Calculated properties

AgIn(11-20) surface [P-6m2], d_slab = 9.5 Å by DFT-PBEsol => avg. NN distance r_NN 2.807 angstrom, vertical distance between the film's topmost and bottommost nuclei 8.340 angstrom, shortest interatomic distance 2.766 angstrom
MgZnO2 [P3m1] by DFT (LDA) => calculated minimum direct energy gap 1.659 eV; vs experiment: MgZnO2 (alloy, P63mc): band gap = 4.5 eV (film)